At the CHGNet 0.3.0 (machine-learned potential) level, Heusler ScPd2Sn [Fm-3m] (+2% uniaxial strain along [001]) shows a V/N of 18.0 Å3/atom. Experimentally, unstrained ScPd2Sn (Fm-3m) has a volume of 17.19 Å³/atom (diffraction).